Simulation summary

According to DFT (PBEsol), α-silver antimony disulfide [No. 15] ((100) in-plane biaxial strain of -2.4%) (remark: doubtful) has a harmonic mean of the directional hole effective masses of 0.769 m_e.
At the HISS level, tetragonal Al3 Mo1 Ru4 [No. 123] shows a mean density of states in a window of roughly ±0.2 eV centred on EF of 0.213 states/eV per atom, a polycrystalline shear modulus in the Voigt-Reuss-Hill approximation of 149.4 GPa, a VRH Young's modulus of 377.8 GPa, an elastic stiffness c11 of 471.2 GPa, an elastic stiffness c12 of 173.7 GPa and an elastic stiffness c13 of 158.0 GPa.
According to DFT (PBEsol), monoclinic Fe3 Te4 [No. 12] (remark: not the ground state) has a mean density of states in a window of roughly ±0.2 eV centred on EF of 0.806 states/eV per atom, a spin polarization P close to the Fermi level of -11.80 % and a maximum atom-resolved spin moment of 2.065 μB.
As measured, C12H16NiO2S8 (P-1) has a volume of 12.35 Å³/atom (150 K, diffraction). At the DFT-LDA level, triclinic C12H16NiO2S8 [No. 2] shows a V/N of 11.0 Å3/atom.